Ag2CdGeSe3Te [Cm] by r2SCAN → calculated electronic band gap 0.15 eV
GeI2 [R-3m], sheet, 2 layers by HISS → calculated electronic band gap 3.00 eV [measured: bulk GeI2 (P-3m1): band gap = 2.59 eV (optical measurement)]
La2O3 [R-3c], N_O, 1-in-18 replacement by MS0 → M_tot per cell 1 μ_B, largest single-site spin moment (m_max) 0.529 μ_B
BeLa3LuS7 [P6_3], Sb_S (site 1 of 3), 1-in-14 replacement by PBEsol → calculated widest DOS gap near the Fermi level EF 0.373 eV, calculated HOMO-LUMO energy gap ΔEHL 0.000 eV
In8Ga [I4/mmm] by r2SCAN → calculated electronic band gap 0.00 eV
TaCoNiSi3 [R3m], Au_Co, 1-in-4 replacement by PBEsol → energy of substitution 2.35 eV
Co4Ni3 [Immm], (110) face, 8.0 Å slab by PBEsol → electronic DOS in a window of about ±0.2 eV centered on the Fermi energy 1.191 states/eV per atom, DOS spin polarization near EF -76.49 %, largest single-site spin moment (m_max) 1.817 μ_B
Ti3NbMn4 [Pmmm], Cd_Mn (next to 4 Nb and 4 Ti), 6.25% Cd doping by PBEsol → cell parameter a 2.986 Å, b-axis lattice constant 4.274 Å, cell length c 8.350 Å, average distance from the dopant site to its 8 nearest neighbors 2.722 Å, change in cell volume per atom 2.487 %
Ti4RuAg [P4/mmm], (110) surface, 6.4 Å film by HSE06 (remark: doubtful: it includes the strain energy of another functional's geometry) → surface energy per unit area 2.25 J m-2
AgCu [P4/nmm], (100) face, 8.5 Å slab by HISS (remark: doubtful: it includes the strain energy of another functional's geometry) → surface energy per unit area 1.12 J m-2
Ti4C3N [Pm-3m] by SCAN → electronic DOS in a window of about ±0.4 eV centered on the Fermi energy 0.234 states/eV per atom
Li2SnF6 [P4_2/mnm], (001) face, 18.4 Å slab by LAK (remark: doubtful: it includes the strain energy of another functional's geometry) → surface energy per unit area 0.37 J m-2
Ca2HfIr3 [P6_3/mmc], (10-10) face, 9.8 Å slab by vdW-DF-C09 (remark: doubtful) → electronic DOS in a window of about ±0.2 eV centered on the Fermi energy 0.650 states/eV per atom
MgCd2ZnTe4 [Pm], Sb substituting for Zn, 1 in 4 by PBEsol (remark: doubtful) → energy of substitution 2.12 eV
Y3Sc4InN8 [Cm] by TPSSh → calculated widest DOS gap near the Fermi level EF 1.124 eV, calculated HOMO-LUMO energy gap ΔEHL 1.124 eV
Ni3GeSi [P-6m2], (11-20) face, 11.4 Å slab by r2SCAN+rVV10 → workfunction 5.01 eV
FeCo8 [I4/mmm] by MEAM (force field) → elastic modulus C44 111.9 GPa, VRH Poisson's ratio 0.318, polycrystalline longitudinal sound velocity 6.010 km/s, polycrystalline transverse sound velocity 3.107 km/s, Debye temperature (elastic) 463.2 K
Ba2CN2I2 [C2/m], neutral C-on-I antisite, 28-atom cell by LDA → M_tot per cell 3 μ_B, largest single-site spin moment (m_max) 2.598 μ_B
Ca3PtPd2Ni6 [C2/m], Ag substituting for Ni, 1 in 18 by HSE06 → electronic DOS in a window of about ±0.4 eV centered on the Fermi energy 0.276 states/eV per atom, DOS spin polarization near EF -22.15 %, M_tot per cell 9.571 μ_B, largest single-site spin moment (m_max) 0.796 μ_B
GaGeSe [R-3m] by r2SCAN+rVV10 → hole effective mass (harmonic mean over directions) 0.200 m₀
BiInNi2O6 [R3], Mg_Bi, 1-in-4 replacement by LDA → electronic DOS in a window of about ±0.4 eV centered on the Fermi energy 0.417 states/eV per atom, DOS spin polarization near EF -8.19 %, M_tot per cell 6.66 μ_B, largest single-site spin moment (m_max) 1.110 μ_B
KIO2F2 [Pca2_1], (100) face, 12.4 Å slab by mBEEF → electron affinity 1.88 eV
GdBi [Fm-3m] by PBEsol → volume per atom 31.2 Å³/atom
Sr2Au3Ga4Sb [C222], Zn_Ga (site 1 of 3), 1-in-12 replacement by r2SCAN → energy of substitution 0.25 eV